SnGeSe4 [P2/m], 2D sheet, N = 2 layers / r2SCAN+D3(BJ) / calculated band gap 0.34 eV
HgInPS [Cm] / HSE / calculated band gap 0.91 eV
(110)-oriented ScZr3Cu4 surface [P4/mmm], 9.1 Å thick / HSE / calculated band gap 0.00 eV
K2PbSeTe [P21/m] / r2SCAN+rVV10+SOC / calculated band gap 1.14 eV
PbSnSSe [P21/m], (010) surface, 6.3 Å film / GGA-PBEsol / calculated band gap 0.23 eV
(110)-oriented CrMnAl2 surface [P4mm], 8.2 Å thick / HSE / calculated band gap 0.00 eV
(100)-oriented H2V2O5 surface [C2/m], 6.0 Å thick / PBEsol+SOC / calculated band gap 0.00 eV; vs lab value: H2V2O5 (C2/m): optical gap = 1.2 eV (nanostructure, absorption onset from reflectance)
SrGa2Si2 [P-3m1] / sX-LDA / calculated band gap 0.00 eV